## tetragonal lead titanate (No. 99)
PBE results
average volume per atom: 14.1 Å^3/atom
expt.: volume = 12.67 Å³/atom (158 K, diffraction)

## TiVGe2 (No. 25)
PBE results
average volume per atom: 15.5 Å^3/atom

## zinc-blende gallium antimonide
PET-OMat-S (machine-learned potential) results
average volume per atom: 30.0 Å^3/atom

## ferroelectric LiNbO3 (R3c)
PBEsol results
average volume per atom: 10.6 Å^3/atom
expt.: volume = 10.62 Å³/atom (293 K, diffraction)

## GeHfO4 (No. 186)
MACE-MPA-0+D3(BJ) (machine-learned potential) results
average volume per atom: 25.4 Å^3/atom
expt.: GeHfO4 (I41/a): volume = 10.34 Å³/atom (diffraction)

## Ba4SO3 (No. 221)
PBEsol results
average volume per atom: 24.0 Å^3/atom

## AlGa2Nb3N8 (No. 6)
SevenNet-l3i5 (machine-learned potential) results
average volume per atom: 14.1 Å^3/atom

## CdSbS2Br (No. 12)
MACE-MPA-0+D3(BJ) (machine-learned potential) results
average volume per atom: 24.5 Å^3/atom
expt.: volume = 24.56 Å³/atom (293 K, diffraction)

## CoTa2O6 (cobalt tantalate) (No. 136)
PET-OMat-S (machine-learned potential) results
average volume per atom: 11.8 Å^3/atom
expt.: volume = 11.43 Å³/atom (diffraction)

## Li2TaNbO6 (No. 146)
WC results
average volume per atom: 10.6 Å^3/atom

## HfSiO4 (hafnium silicate) (No. 65)
MACE-MPA-0+D3(BJ) (machine-learned potential) results
average volume per atom: 10.0 Å^3/atom
expt.: HfSiO4 (I41/amd): volume = 10.73 Å³/atom (diffraction)

## Cs3CuO (No. 194)
LDA results
average volume per atom: 34.5 Å^3/atom

## CuPt-type InGaAs2
r2SCAN results
average volume per atom: 25.6 Å^3/atom

## CuInSnGeO6 (No. 146)
PBE results
average volume per atom: 12.0 Å^3/atom

## Ca4Te3Se (No. 221)
PET-OMat-S (machine-learned potential) results
average volume per atom: 31.3 Å^3/atom

## Pd2Pt4Ge3 (No. 38)
PBE results
average volume per atom: 15.7 Å^3/atom

## MgO (F-43m)
rigid-ion Morse (force field) results
average volume per atom: 12.1 Å^3/atom
expt.: MgO (Fm-3m): volume = 9.34 Å³/atom (diffraction)

## orthorhombic nickel germanide (No. 62)
RPBE results
average volume per atom: 14.3 Å^3/atom
expt.: volume = 13.40 Å³/atom (diffraction)

## MnNiTi2O6 (No. 146)
r2SCAN results
remark: not the ground state
average volume per atom: 10.4 Å^3/atom

## Sn2SeS (No. 123)
PBEsol results
average volume per atom: 24.9 Å^3/atom

## GeSiO4 (I-4)
r2SCAN results
average volume per atom: 15.3 Å^3/atom

## SrCaTiMnO6 (No. 47)
PBEsol results
average volume per atom: 11.0 Å^3/atom

## TeCrO6 (No. 6)
MACE-MPA-0+D3(BJ) (machine-learned potential) results
average volume per atom: 14.8 Å^3/atom

## Al2GaSb3 (No. 9)
PBE results
average volume per atom: 30.1 Å^3/atom